TiNb₂CN₂ [Cm]; HSE06; volume: 10.6 Å³/atom
Ti₂MoZr₆N₃ [C2/m]; PBEsol; E_form: -0.95 eV/atom
Cu2CaCl4 [P-42m]; PBEsol; E_form: -1.21 eV/atom
Si₂GeS₆ [Fdd2]; PBEsol; largest normal-mode wavenumber at the simulation cell's Brillouin-zone center: 593.0 cm^-1; mixing enthalpy with respect to Fdd2 GeS₂ and Fdd2 SiS₂: -5.225 meV atom⁻¹
AuGaSe₂ [R3̄m]; PBEsol; volume: 23.3 Å³/atom
ordered Hg₀.₅Zn₀.₅SnSb₂ [I4̄], sheared by +3% between the [110] and [001] axes; r²SCAN; frequency of the lowest Γ-point optical mode (negative values denote imaginary frequencies): 33.13 cm^-1
Y₃LuB₄ [Cm], biaxially strained by -1.6% in the (001) plane; r²SCAN; electronic DOS in a window of about ±0.2 eV centered on the Fermi energy: 0.578 states/eV per atom; E_strain: 6.276 meV atom⁻¹; average of the two in-plane principal stresses (tension taken as positive): -3.548 GPa
InAuSn [F-43m]; PET-OMat-S (machine-learned potential); frequency of the lowest Γ-point optical mode (negative values denote imaginary frequencies): 100.6 cm^-1
PtNi₂Si₂ [P4/mbm]; r2SCAN+rVV10 (remark: doubtful: it includes the strain energy of another functional's geometry); E_form: -0.51 eV/atom
CaPtN [P4₂/mmc]; HSE06; electronic DOS in a window of about ±0.2 eV centered on the Fermi energy: 0.254 states/eV per atom
Ba₂ZnF₆ [P3̄m1]; r²SCAN; calculated minimum vertical band gap: 6.750 eV
stannite-type CZTS; r²SCAN; volume: 19.8 Å³/atom; vs experiment: Cu2ZnSnS4 (I-4): volume 20.02 Å³/atom (293 K, diffraction)
Ba₂CaSnSe₂S₂ [P2/m]; PET-MAD-S 1.6 (machine-learned potential); VRH shear modulus G: 28.53 GPa; Hill-averaged Young's modulus: 70.88 GPa; largest normal-mode wavenumber at the simulation cell's Brillouin-zone center: 213.6 cm^-1; VRH Poisson's ratio: 0.242; isotropic aggregate V_P: 4.296 km/s; speed of sound (shear waves, polycrystal): 2.505 km/s
SrZn2PbTeSe3 [Pm]; PBEsol; θ_D from elastic constants: 192.7 K
La₄CuIn₃ [Pmm2]; vdW-DF2; electronic DOS in a window of about ±0.2 eV centered on the Fermi energy: 1.319 states/eV per atom
La₂Cr₂O₃S₂ [I4/mmm]; PET-OMat-S (machine-learned potential) (remark: not the ground state); volume: 17.1 Å³/atom
ordered Ge₀.₂Si₀.₈ [C2/m]; LDA; calculated minimum vertical band gap: 0.791 eV
CsNa2BN2 [I4/mmm]; PBEsol; frequency of the lowest Γ-point optical mode (negative values denote imaginary frequencies): 88.40 cm^-1; ⟨ε_∞⟩: 3.764; orientation-averaged phonon thermal conductivity at 300 K: 2.605 W m-1 K-1; lattice thermal conductivity κ_⊥ (normal to c) at 300 K: 2.897 W m-1 K-1; κ_L along the c axis at 300 K: 2.021 W m-1 K-1; Tr(κ_L)/3 at 300 K with zero isotopic mass variance: 2.601 W m-1 K-1
Ga₂AlAsSb₂ [I4̄m2], ε_[110] = -1%, uniaxial; r²SCAN; electronic DOS in a window of about ±0.2 eV centered on the Fermi energy: 0.354 states/eV per atom
KMg₄SbBi₂ [P4/mmm], ε_[001] = +2.4%, uniaxial; r²SCAN; calculated minimum vertical band gap: 1.296 eV
Ba₂ScBiO₆ [Fm3̄m]; r²SCAN; calculated minimum vertical band gap: 2.424 eV
AgTaWMo [Pm]; PBEsol; electronic DOS in a window of about ±0.2 eV centered on the Fermi energy: 0.806 states/eV per atom; average Fermi velocity: 3.434 10⁵ m/s; VRH shear modulus G: 56.44 GPa; Hill-averaged Young's modulus: 155.7 GPa; intraband plasma frequency ω_p (isotropic average): 4.615 eV; ρ × λ (directional average): 10.18 10⁻¹⁶ Ω m²
Y₃GaSe₂ [Immm], biaxially strained by -2% in the (001) plane; HSE06; electronic DOS in a window of about ±0.2 eV centered on the Fermi energy: 0.158 states/eV per atom; E_strain: 8.925 meV atom⁻¹; average of the two in-plane principal stresses (tension taken as positive): -2.988 GPa
Sr2NCl [R-3m]; AM05; calculated minimum vertical band gap: 1.890 eV
Pt5Pb3 [Cmmm], on the lattice of Rh5Pb3; LDA; electronic DOS in a window of about ±0.2 eV centered on the Fermi energy: 0.662 states/eV per atom
indium bismuthide [P4/nmm], sheared by +2.25% between the [100] and [001] axes; HSE06 (remark: without LO-TO splitting); highest Γ-point phonon frequency: 129 cm^-1
Hf₄Cr [I4/m]; PET-OMat-S (machine-learned potential); bulk modulus K: 99 GPa
K₂NbRuO₆ [Fm3̄m]; MACE-MPA-0 (machine-learned potential); frequency of the lowest Γ-point optical mode (negative values denote imaginary frequencies): 151.6 cm^-1
BaAgGa₃ [Fmm2]; r2SCAN+D4; electronic DOS in a window of about ±0.4 eV centered on the Fermi energy: 0.400 states/eV per atom
VRu [P4/mmm]; HISS+SOC; calculated electronic band gap: 0.00 eV; vs experiment: VRu (CsCl type, Pm-3m): band gap 0 eV (a metal, no gap)
CaSc₂SnO₆ [R3]; DD-r2SCANH; calculated electronic band gap: 6.46 eV
In₂GaP₂As [P3m1]; PBEsol; frequency of the lowest Γ-point optical mode (negative values denote imaginary frequencies): 44.39 cm^-1; orientation-averaged phonon thermal conductivity at 300 K: 19.98 W m-1 K-1; lattice thermal conductivity κ_⊥ (normal to c) at 300 K: 20.07 W m-1 K-1; κ_L along the c axis at 300 K: 19.81 W m-1 K-1; Tr(κ_L)/3 at 300 K with zero isotopic mass variance: 20.11 W m-1 K-1